Computed values

PW91 predicts that HInO2(1 0 0) surface [Pmn21, No. 31] (6.7-Å-thick slab) has an ionization potential of 6.56 eV.

PBE+D3(BJ) gives a 2D sheet of ScSbSeTe2 [R3m, No. 160] (layer count 1) a cleavage energy E_cl of 0.60 J m⁻².

DFT-PBE gives Bi2Te3-type indium(III) telluride a near-Fermi-level density of states (DOS, window half-width ≈ 0.2 eV) of 0.259 states/eV per atom.

DFT-PBE predicts that C11b molybdenum disilicide(0 0 1) surface (11.8-Å-thick slab) has a surface energy of 2.32 J m⁻².

HSE06@PBE predicts that a 2D sheet of ordered W0.5Mo0.5Te2 [Cm, No. 8] (4 ML) has a calculated E_gap of 1.34 eV.

DFT-PBE gives L12 Pd3Fe(1 1 1) surface [Pm-3m, No. 221] (6.7-Å-thick slab) an average nearest-neighbor distance of 2.684 angstrom, a distance between the top and bottom atomic planes of the slab of 4.480 angstrom and a shortest nearest-neighbor distance of 2.644 angstrom.

DFT-PBEsol gives a Zr-on-La substitution in LaBi2 [Cmce, No. 64] (1 of 8 replaced) a unit cell dimension a of 6.516 angstrom, a unit-cell edge length b of 6.386 angstrom, a length of lattice vector c of 18.04 angstrom, an average distance from the dopant site to its 9 nearest neighbors of 3.266 angstrom and a volumetric strain based on volume per atom of -1.815 %.

SevenNet-l3i5 (machine-learned potential) gives B2 RuZr(1 1 0) surface (6.9-Å-thick slab) a surface energy of 1.82 J m⁻².

DFT-PBEsol gives m-zirconium dioxide a unit cell dimension a of 5.128 angstrom, a unit-cell edge length b of 5.212 angstrom, a length of lattice vector c of 5.295 angstrom, a crystallographic density D_x of 5.864 g/cc, an average nearest-neighbor distance of 2.083 angstrom and an angle β between the conventional lattice vectors a and c of 99.61 deg. Experimentally, ZrO2 (P21/c) has a = 5.145, b = 5.208 Å (monoclinic (baddeleyite), on the paper's own axes) and a density of 5.83 g/cm³ (monoclinic).

DFT (LDA) gives Sn3Ge3N8 [Pm] a unit cell dimension a of 8.334 angstrom, a unit-cell edge length b of 3.228 angstrom and a length of lattice vector c of 8.391 angstrom.

DFT-PBEsol gives an As-on-S substitution in wurtzite cadmium sulphide [P63mc, No. 186] (1 of 24 replaced) (remark: doubtful) a total magnetic moment per cell of 0.483 μ_B and a largest on-site spin moment of 0.098 μ_B.

DFT-PBEsol gives a neutral Pb monovacancy (site 1 of 4) in Pb4SnSe4Te [Cm, No. 8] (supercell size: 30 atoms) an average nearest-neighbor outward relaxation at the defect site of 0.047 angstrom and a largest displacement magnitude among host-lattice atoms of 0.203 angstrom.

DFT-HSE06 gives the (110) surface of rock-salt CsCl [Fm-3m] (4.9 Å film) an ionization potential of 6.61 eV. Experimentally, CsCl (Pm-3m) has an ionisation energy of 7.71 eV (photoelectric threshold).

WC predicts that a neutral Ge monovacancy (site 2 of 2) in ordered Ge0.2Si0.8 [Cm, No. 8] (Si-rich environment, 30 atoms per supercell) (remark: doubtful: it includes the strain energy of another functional's geometry) has an E_form of 3.61 eV.

PBE+D3(BJ) gives Cs3BrI2 [Cmmm, No. 65] an orientationally averaged effective hole mass (harmonic average) of 0.904 m_0.

DFT-PBEsol gives Fe3Co2Pt [P2/m, No. 10] a magnetic moment per atom of 2.03 μB per atom.